DFT results

## W4BC in Pca21, 2 + 2 superlattice
r2SCAN meta-GGA results
formation enthalpy: -0.07 eV per atom

## BaPtGaGe2 in I4mm
HSE06 hybrid DFT results
formation enthalpy: -0.71 eV per atom

## Zr2Nb2AlGa in P4/nmm, 2 + 2 superlattice
SG4 results
formation enthalpy: -0.39 eV per atom

## ordered In0.5Ga0.25Al0.25Sb0.5As0.5 in Cm, 4 + 4 superlattice
DFT-LDA results
formation enthalpy: -0.18 eV per atom

## Ru2Ge in Pnma
HSE06 hybrid DFT results
remark: doubtful: it includes the strain energy of another functional's geometry
formation enthalpy: -0.20 eV per atom

## PdCuHf2 in Pmm2, 3 + 3 superlattice
HSE06 hybrid DFT results
formation enthalpy: -0.46 eV per atom

## Co2TiAs2 in P-3m1
SevenNet-l3i5 (machine-learned potential) results
formation enthalpy: -0.47 eV per atom

## CoCeGeH in P4/nmm
DFT (PBEsol) results
formation enthalpy: -0.65 eV per atom

## germanium(IV) sulfide in I-42d
WC results
formation enthalpy: -0.33 eV per atom
lab value: GeS2 (P21/c): formation enthalpy = -125 kJ/mol (at 298 K, by fluorine bomb calorimetry)

## ordered MgS0.5Se0.25Te0.25 in P-4m2
PET-OMat-S (machine-learned potential) results
formation enthalpy: -1.21 eV per atom

## ordered Cd0.75Mg0.25Se0.5S0.5 in R3m, 2 + 2 superlattice
HSE06 hybrid DFT results
formation enthalpy: -0.92 eV per atom

## Hf4AgHgN2 in P-6m2, 1 + 1 superlattice
DFT-LDA results
formation enthalpy: -1.41 eV per atom